Compound  Space group  Case  expt.  Theory  Atomic volume [A^3/atom]
Ba3ZrTi2O9  P4mm  +2% uniaxial strain along [100]  -  GGA-PBEsol  13.5
cubic La4ZnAs4O  P-43m  (001) plane strained biaxially by +1.5%  -  SevenNet-l3i5+D3(BJ) (machine-learned potential)  25.1
trigonal In5BN4P2  P3m1  -  -  GGA-PBEsol  16.4
V2S5  Cmmm  started as P2/m  -  GGA-PBE  22.1
4H-Ge  P63/mmc  (0001) plane strained biaxially by -2%  unstrained Ge (Fd-3m): volume = 22.64 Å³/atom (298 K, diffraction)  PW91  23.3
orthorhombic TaNbO4  Cmmm  under an applied pressure of 8 GPa  -  AM05  11.3
orthorhombic Mo2CrN3  Cmc21  -  -  PET-OMat-S (machine-learned potential)  9.5
orthorhombic NbBi2O6  Pbca  -  volume = 13.63 Å³/atom (295 K, diffraction)  SevenNet-l3i5 (machine-learned potential)  14.4
wurtzite ZnSe  -  -  volume = 22.39 Å³/atom (diffraction)  r²SCAN  22.8
A-type Lu2O3  -  -  Lu2O3 (I213): volume = 13.94 Å³/atom (diffraction)  revPBE+D3  13.0
rhombohedral Ni4AuCuSn2  R-3m  -  -  GGA-PBE  14.4
Zn2SnGeO6  C2/m  -  -  PET-MAD-S 1.6 (machine-learned potential)  11.3